How well do first-principles methods describe wilkmanite (Ni3Se4) (C2/m)?

### Density
| source | value | notes |
|---|---|---|
| r²SCAN | 6.87 g/cm³ | calculated |
| PBE | 6.923 g/cm³ | calculated |
| r²SCAN+rVV10 | 6.99 g/cm³ | calculated |
| PBEsol | 7.304 g/cm³ | calculated |
| experiment | 6.96 g/cm³ | wilkmanite, X-ray density |
| experiment | 6.88 g/cm³ | wilkmanite |

### Volume
| source | value | notes |
|---|---|---|
| PBE | 16.86 Å³/atom | calculated |
| PW91 | 17.28 Å³/atom | calculated |
| SevenNet-0 (machine-learned potential) | 16.87 Å³/atom | calculated |
| PET-MAD-S 1.6 (machine-learned potential) | 16.66 Å³/atom | calculated |
| PET-OMat-S (machine-learned potential) | 16.77 Å³/atom | calculated |
| LDA | 15.55 Å³/atom | calculated |
| r²SCAN | 16.62 Å³/atom | calculated |
| MACE-MPA-0 (machine-learned potential) | 16.97 Å³/atom | calculated |
| BLYP | 18.85 Å³/atom | calculated |
| SevenNet-l3i5 (machine-learned potential) | 16.76 Å³/atom | calculated |
| PBEsol | 15.97 Å³/atom | calculated |
| HSE06 | 16.44 Å³/atom | calculated |
| HSE12s | 16.72 Å³/atom | calculated |
| PET-OMAD-S (machine-learned potential) | 15.97 Å³/atom | calculated |
| experiment | 16.79 Å³/atom | diffraction |

### Band gap
| source | value | notes |
|---|---|---|
| PBEsol | 0.00 eV | calculated |
| PBEsol+DMFT | 0.00 eV | calculated |
| HSE06 | 0.00 eV | calculated |
| SG4 | 0.00 eV | calculated |
| r²SCAN+rVV10 | 0.00 eV | calculated |
| BLYP | 0.00 eV | calculated |
| HSE12s | 0.00 eV | calculated |
| LDA | 0.00 eV | calculated |
| PBE | 0.00 eV | calculated |
| LAK | 0.00 eV | calculated |
| r²SCAN | 0.00 eV | calculated |
| PW91 | 0.00 eV | calculated |
| revTPSS | 0.00 eV | calculated |
| experiment | 0 eV | metallic, no gap |